Compound & Space group & System & Method & Remark & Static permittivity & measured \\
\hline
LiInO2 & I41/amd & +2.4% biaxial strain in the (001) plane & PBE & - & 32.9 & - \\
InAl3P2As2 & Pmm2 & on the lattice of GaAl3P2As2 & PBE & - & 11.5 & - \\
Ag3VO4 & C2/c & -2.25% biaxial strain in the (001) plane, other dimensions held & PBEsol & doubtful & 12.2 & unstrained Ag3VO4 (C2/c): static permittivity = 13 (polycrystal, 92% dense, 298 K, AC impedance spectroscopy) \\
γ-magnesium orthogermanate & - & - & PBEsol & - & 8.4 & - \\
wurtzite AlN & P63mc & on the lattice of GaN & r2SCAN+D4 & - & 9.0 & unstrained AlN (wurtzite, P63mc): static permittivity = 9.14 \\
N8 Pb1 Si5 & R-3m, #166 & +3% biaxial strain in the (0001) plane & PBEsol & doubtful & 17.6 & - \\
YAl2N3 & P3m1 & - & r²SCAN & - & 11.2 & - \\
Rb3Cl2Br & P-3m1 & - & PBE & - & 9.6 & - \\
wurtzite gallium nitride & - & +0.75% biaxial strain in the (0001) plane & PBE & - & 11.1 & unstrained GaN (hexagonal, P63mc): static permittivity = 9 (298 K) \\
Mg1 S1 Se1 Zn1 & P3m1, #156 & -0.8% uniaxial strain along [0001] & PBEsol & - & 8.4 & - \\
BaCd2P2 & P-3m1 & -1.6% biaxial strain in the (0001) plane & PBE & doubtful & 23.1 & - \\
Ge1 N8 Si5 & I-4, #82 & +1.5% biaxial strain in the (100) plane & r²SCAN & - & 9.2 & - \\
hafnium germanate & Pnc2, #30 & - & PBE & - & 23.2 & - \\
HfZrGe2O8 & I-4m2 & -4.5% biaxial strain in the (001) plane & PBEsol & - & 15.5 & - \\
Mo1 O6 W1 & Amm2, #38 & at 4.5 GPa & PBE & - & 343.0 & - \\
4H-zinc sulfide & - & +1.5% biaxial strain in the (0001) plane, other dimensions held & PBEsol & - & 9.3 & unstrained ZnS (F-43m): static permittivity = 8.9 (300 K, oscillator fit to infrared reflectivity) \\
HfZrO4 & I-4m2 & +4.5% shear strain between [110] and [001] & r2SCAN+D3(BJ)-ATM & - & 13.8 & Hf0.5Zr0.5O2 (alloy, Pca21): static permittivity = 36 (10 nm film, 1 kHz, zero bias, oxygen-rich (10 s ozone dose), ferroelectric, small-signal capacitance) \\
In1 N2 Y1 & P3m1, #156 & - & PBE & doubtful & 14.3 & - \\
trigonal lithium niobate & - & started as Cc & PBEsol & - & 38.6 & static permittivity = 28 (single crystal, along polar axis) \\
Al2 Ga3 In1 P6 & P-4m2, #115 & -3% biaxial strain in the (110) plane, other dimensions held & PBEsol & doubtful & 11.7 & - \\
NaCl-type rubidium bromide & - & - & PBE & - & 5.7 & static permittivity = 4.7 (bulk) \\
Al8 As5 P3 & Pm, #6 & -3.6% uniaxial strain along [001], other dimensions held & PBEsol & doubtful & 10.9 & - \\
Cl1 O3 Rb1 & R3m, #160 & -0.8% uniaxial strain along [1-100] & PBE & - & 5.5 & - \\
Cl1 H1 Na2 & R-3m, #166 & -0.8% biaxial strain in the (0001) plane & PBEsol & - & 8.6 & - \\